Simulation summary

Task: estimate the PBEsol result for Hf$_{3}$Ni$_{2}$Si$_{3}$Ge (Cm).
Answer: calculated band-gap energy 0.0 eV

Task: estimate the DD-RSH-CAM result for C$_{7}$H$_{9}$NO$_{2}$S (P1) (at a pressure of 3 GPa).
Answer: calculated band-gap energy 6.6 eV

Task: estimate the GW (G₀W₀@r²SCAN) result for SrLa$_{2}$SnO$_{6}$ (R3) (biaxial ε$_{∥}$ = +2%, (0001) plane).
Answer: calculated band-gap energy 5.2 eV

Task: estimate the HSE12 result for C$_{6}$H$_{3}$F$_{3}$ (C2/c) (at a pressure of 3 GPa).
Answer: calculated band-gap energy 5.7 eV

Task: estimate the TASK result for Ti$_{4}$PdPtNi$_{2}$Si$_{4}$ (Pm) (in the Hf$_{4}$PdPtNi$_{2}$Si$_{4}$ lattice).
Answer: calculated band-gap energy 0.8 eV

Q: What does PBEsol give for TiRu (Imma)?
A: The calculated band-gap energy is 0.0 eV.
Experiment gives TiRu (B2, Pm-3m) a band gap of 0 eV (a metal, no gap).

Task: estimate the WC result for OII-HfO$_{2}$ ((001) in-plane biaxial strain of +3%, no out-of-plane cell relaxation).
Answer: calculated band-gap energy 3.4 eV
Experiment gives unstrained HfO2 (monoclinic, P21/c) a band gap of 5.7 eV.

Task: estimate the r2SCAN result for Ca2Al3GaB4O14 (R3).
Answer: calculated band-gap energy 5.2 eV

Q: What does GW (G₀W₀@r²SCAN) give for C$_{6}$H$_{8}$N$_{2}$ (P2$_{1}$/c)?
A: The calculated band-gap energy is 5.4 eV.

Q: What does PBEsol give for L12 Pt3Sn (Pm-3m) (+5.4% shear strain between [110] and [001])?
A: The calculated band-gap energy is 0.0 eV.

Q: What does HSE06 give for Zn$_{3}$Al$_{2}$S$_{5}$Se (R3) ((0001) in-plane biaxial strain of +3%, no out-of-plane cell relaxation)?
A: The calculated band-gap energy is 3.1 eV.

Q: What does GW (G₀W₀@r²SCAN) give for La2STeH2 (P-3m1) (+1% uniaxial strain along [1-100])?
A: The calculated band-gap energy is 3.0 eV.

Task: estimate the mBEEF result for Al3BNP3 (Cm) (-2% biaxial strain in the (010) plane).
Answer: calculated band-gap energy 0.9 eV

Task: estimate the MS1 result for Ba$_{4}$TiRu$_{3}$O$_{12}$ (R$\bar{3}$m) (at a pressure of 7.5 GPa).
Answer: calculated band-gap energy 0.0 eV

Task: estimate the HSE06 result for Cs$_{4}$Li$_{3}$AgTi$_{2}$Te$_{8}$ (C2) (biaxial ε$_{∥}$ = -2%, (001) plane).
Answer: calculated band-gap energy 2.0 eV

Q: What does rev-vdW-DF2 give for C$_{18}$H$_{14}$O$_{2}$S$_{2}$ (P$\bar{1}$)?
A: The calculated band-gap energy is 0.8 eV.

Task: estimate the rev-vdW-DF2 result for GeAsS$_{3}$ (C2/m) (in the SiAsS$_{3}$ lattice).
Answer: calculated band-gap energy 1.2 eV

Q: What does TASK give for Bi$_{2}$Se$_{3}$ (R$\bar{3}$)?
A: The calculated band-gap energy is 1.5 eV.
Experimentally, Bi2Se3 (tetradymite, R-3m) has a band gap of 0.27 eV (298 K).

Task: estimate the HSE06 result for orthorhombic KNbO$_{3}$ (sheared by +1.5% between the [001] and [100] axes) (remark: doubtful: the cells may differ in a second way, such as a distortion that only some of them made, so their differences needn't come from the stated change).
Answer: calculated band-gap energy 3.6 eV

Q: What does HSE12s give for Nb$_{11}$W (Cmmm)?
A: The calculated band-gap energy is 0.0 eV.

Q: What does HSE06 give for BiF$_{3}$ (P6$_{3}$/mmc)?
A: The calculated band-gap energy is 6.8 eV.

Q: What does B3LYP give for r-BN (R3m) (at 6 GPa)?
A: The calculated band-gap energy is 5.6 eV.
Experiment gives BN (3-layer polytype, R3m) at ambient pressure an optical gap of 5.95 eV (8 K, micro-photoluminescence).

Task: estimate the SOGGA result for Nb$_{4}$Co$_{3}$ (P6/mmm).
Answer: calculated band-gap energy 0.0 eV

Q: What does r2SCAN give for YCo$_{2}$B$_{2}$ (I4/mmm) (in the YCo$_{2}$P$_{2}$ lattice)?
A: The calculated band-gap energy is 0.0 eV.

Task: estimate the r²SCAN50 result for PbTl$_{2}$MoWO$_{8}$ (R3m).
Answer: calculated band-gap energy 7.1 eV

Task: estimate the GW (G₀W₀@HSE06) result for In3BP2As2 (Cmm2).
Answer: calculated band-gap energy 0.9 eV

Q: What does PBEsol+SOC give for EuZnSbF (P4/nmm) (sheared by +0.75% between the [001] and [100] axes)?
A: The calculated band-gap energy is 0.0 eV.

Q: What does RS-DDH give for K2NaLaF6 (P4/mbm)?
A: The calculated band-gap energy is 9.7 eV.

Task: estimate the PBEsol+SOC result for Sr3NiO4 (Pm-3m) (on the lattice of Sr3PbO4).
Answer: calculated band-gap energy 0.0 eV

Task: estimate the HSE12s result for Ba3SrMg4 (P4/mmm) (-1.5% uniaxial strain along [001]).
Answer: calculated band-gap energy 0.0 eV

Task: estimate the HSE06 result for antiperovskite Ti$_{3}$AlN (+2.4% strain applied along the [001] axis).
Answer: calculated band-gap energy 0.0 eV

Task: estimate the MS0 result for CrAsSiO (Pmmn) (AFM ↑↓↑↓).
Answer: calculated band-gap energy 0.0 eV